formula, symmetry, case, theory, remark, result, observed
ordered In₀.₇₅Al₀.₂₅As (112̄0) surface, P3m1, 8.4 Å thick film, HSE, -, CBM depth below vacuum 3.69 eV, -
SiC₂N₄, Pn3̄m, "Re_Si defect, substitution level 1/8", TASK, -, net spin magnetisation per cell 0.994 μ_B; largest local magnetic moment (spin contribution) 0.613 μ_B, -
GaBNP, P3m1, "B_Ga⁰ defect, 36-atom supercell, referenced to the pure elements", LDA, doubtful: it includes the strain energy of another functional's geometry, formation energy E_f 0.86 eV, -
MgPb₂SnSe₄ (010) surface, C2/m, 10.4 Å thick film, TM, -, IP 4.40 eV, -
Fe6AlIn3Si6, P1, -, r²SCAN, -, mean atomic volume 13.3 Å³/atom, -
B20 cobalt monogermanide, -, -, HSE, -, calculated E_g 0.00 eV, "band gap 0 eV (metallic, no gap)"
Ti₂Al₃ (110) surface, P4/m, 4.4 Å thick film, HSE, doubtful: it includes the strain energy of another functional's geometry, γ_surf 2.34 J m⁻², -
Au₂Ag₈Zn (110) surface, C2/m, 7.8 Å thick film, r2SCAN+SOC, -, work function φ 4.20 eV, -
Ti₅GeSi₂, Fmmm, "Nᵢ⁰ defect, 32-atom simulation cell", vdW-DF-cx, -, density of electronic states g(E) within roughly 0.4 eV on either side of the Fermi level 0.928 states/eV per atom, -
Al₄PAsSb₂, P3m1, -, HISS, -, calculated lowest direct band-gap energy E_dir 1.314 eV; orientationally averaged effective hole mass (harmonic average) 0.282 mₑ, -
Ti₃Ir, Fm3̄m, -, rMS-RPBEl, -, calculated E_g 0.00 eV, "Ti3Ir (A15, Pm-3n): band gap 0 eV (a metal, no gap)"
TaVWSi₆ (100) surface, Fmm2, 9.1 Å thick film, HSE, -, work function φ 4.09 eV, -
TaNb₃As₄Se₄, C2, -, PET-OMat-S (machine-learned potential), -, ΔH_f -0.60 eV per atom, -
Y3Rh, Pnma, "(100) surface, 3.5 Å film", r²SCAN, -, work function φ 3.03 eV, -
CaRhSn₂ (001) surface, Cmcm, 11.2 Å thick film, HSE, doubtful: it includes the strain energy of another functional's geometry, γ_surf 0.99 J m⁻², -
ordered GaSe₀.₂₅S₀.₇₅, C2/m, "2D sheet, 2 ML", HSE06+D3, -, IP 6.34 eV, -
LaRuIn₅, P4/mmm, "V_Ru⁰ defect, 28-atom supercell, referenced to the pure elements", GGA-PBEsol, -, formation energy E_f 0.67 eV, -
Ca₂RuAg₃O₆, C2/m, "Zn_Ag defect (3-fold site), substitution level 1/9", r2SCAN+D3(BJ), not the ground state, net spin magnetisation per cell 8 μ_B; largest local magnetic moment (spin contribution) 1.723 μ_B, -
Na₂LiRhCl₆, R3, "Rh_Na⁰ defect (site 2 of 2), 30-atom supercell, referenced to the pure elements", r²SCAN, -, formation energy E_f 4.21 eV, -
Sc₂PdGa₃ (101̄0) surface, P6₃/mmc, 13.7 Å thick film, r2SCAN+SOC, -, work function φ 3.52 eV, -
C14 Be₂W, P6₃/mmc, -, revTPSS, -, density of electronic states g(E) within roughly 0.4 eV on either side of the Fermi level 0.246 states/eV per atom, -
Li₂AlGaSe₄, C2, -, PET-OMat-S (machine-learned potential), -, mean atomic volume 23.9 Å³/atom, -
TiV₂WN₂ (010) surface, Imm2, 6.3 Å thick film, r2SCAN+SOC, doubtful: it includes the strain energy of another functional's geometry, γ_surf 2.13 J m⁻², -
In2S3, R-3c, "Bi substituting for S, 1 in 18", r²SCAN, -, cell parameter a 6.623 Å; lattice parameter c 18.14 Å; mean distance between the dopant and its 4 nearest neighbours 2.943 Å; relative variation of the volume per atom 3.643 %, -
fluorite-type radium fluoride, -, -, PET-MAD-S 1.6 (machine-learned potential), -, G_VRH 20.00 GPa; VRH-averaged elastic modulus E 53.37 GPa; single-crystal elastic constant C11 72.31 GPa; single-crystal elastic constant C12 44.24 GPa; single-crystal elastic constant C44 25.37 GPa; Voigt-Reuss-Hill Poisson ratio ν_VRH 0.334, -
IrNi₂, I4/mmm, -, GGA-PBEsol, -, single-crystal elastic constant C33 314.5 GPa; single-crystal elastic constant C44 180.6 GPa; Voigt-Reuss-Hill Poisson ratio ν_VRH 0.300, -
ordered Sr₀.₂₅Ca₀.₇₅Mg, P4/mmm, -, r²SCAN, -, density of electronic states g(E) within roughly 0.4 eV on either side of the Fermi level 0.803 states/eV per atom, -
Mg₈YAg₄, C2/m, "Mg_Ag⁰ defect, 26-atom supercell, referenced to the pure elements", OFR2, doubtful: it includes the strain energy of another functional's geometry, formation energy E_f 0.33 eV, -
Ti₅Se₄ (110) surface, I4/m, 20.3 Å thick film, HSE03, -, density of electronic states g(E) within roughly 0.2 eV on either side of the Fermi level 0.536 states/eV per atom, -
CaZr₂Zn₆, P6/mmm, "V_Zr⁰ defect, 27-atom supercell, referenced to the pure elements", vdW-DF3-opt2, doubtful: it includes the strain energy of another functional's geometry, formation energy E_f 2.76 eV, -
KAuC2, P4/mmm, "(110) surface, 12.0 Å film", r²SCAN, -, IP 4.98 eV, -
IrCu₃, P4/nmm, -, LDA, -, density of electronic states g(E) within roughly 0.2 eV on either side of the Fermi level 0.428 states/eV per atom, -